DFT results

According to r²SCANh, trirutile Ta2ZnO6 (remark: of the electrons alone, at long wavelengths) has a refractive index (RI) of 2.19 and a birefringence of 0.0795.
According to r²SCAN+D3, N6H24Sb4S3O12F12 [P3, trigonal] (remark: of the electrons alone, at long wavelengths) has a refractive index (RI) of 1.60 and a birefringence of 0.00754.
In the lab, ZnS (F-43m) shows a refractive index of 2.37 (sphalerite, at 589 nm). In the lab, ZnS (wurtzite, P63mc) shows a size of the birefringence of 0.02. According to r²SCAN0, zinc blende ZnS (remark: of the electrons alone, at long wavelengths) has a refractive index (RI) of 2.21 and a birefringence of 0.000.
At the DFT (r2SCAN) level, monoclinic Ti2Nd2O7 [P2_1, monoclinic] (remark: of the electrons alone, at long wavelengths) shows a refractive index (RI) of 2.25 and a birefringence of 0.103.
At the revPBE level, Nb4Ba5O15 [P-3m1, trigonal] (remark: of the electrons alone, at long wavelengths) shows a refractive index (RI) of 2.22 and a birefringence of 0.149.
Experimentally, BaO (Fm-3m) has a refractive index of 1.9 (at 589 nm). According to r²SCAN with independent particles and G0W0's gap, at 589 nm, rock salt BaO [Fm-3m, cubic] (at the r2SCAN geometry) has a refractive index (RI) of 1.92 and a birefringence of 0.000.
In experiments on RbBr (Fm-3m), the refractive index is 1.553 (powder, at 589 nm, grain immersion in white light). According to r²SCAN+D3, rock salt RbBr (remark: of the electrons alone, at long wavelengths) has a refractive index (RI) of 1.56 and a birefringence of 0.000.
Experiment gives KF (Fm-3m) a refractive index of 1.352 (single crystal, at 589 nm, 298 K). At the r²SCAN with independent particles and r²SCAN's gap, at 589 nm level, rock salt KF (at the r2SCAN geometry) shows a refractive index (RI) of 1.43 and a birefringence of 0.000.
Measurements on Bi4Ge3O12 (I-43d) find a refractive index of 2.07 (single crystal, at 850 nm). According to DFT (PBE), BGO (Bi4Ge3O12) (remark: of the electrons alone, at long wavelengths) has a refractive index (RI) of 2.13 and a birefringence of 0.000.
In experiments on TbPO4 (I41/amd), the refractive index is 1.677 (at 589 nm, in the basal plane). According to DFT (PBE), TbPO4 [I4_1/amd, tetragonal] (remark: of the electrons alone, at long wavelengths) has a refractive index (RI) of 1.82 and a birefringence of 0.117.
As measured, GaP (F-43m) has a refractive index of 3.3 (300 K). According to r²SCAN with independent particles and G0W0's gap, at 589 nm, zinc-blende GaP [F-43m] (on the r2SCAN structure) has a refractive index (RI) of 3.20 and a birefringence of 0.000.
In experiments on SrCl2 (Fm-3m), the refractive index is 1.6. According to HSE06+D3, fluorite-type SrCl2 [Fm-3m, cubic] (remark: of the electrons alone, at long wavelengths) has a refractive index (RI) of 1.67 and a birefringence of 0.000.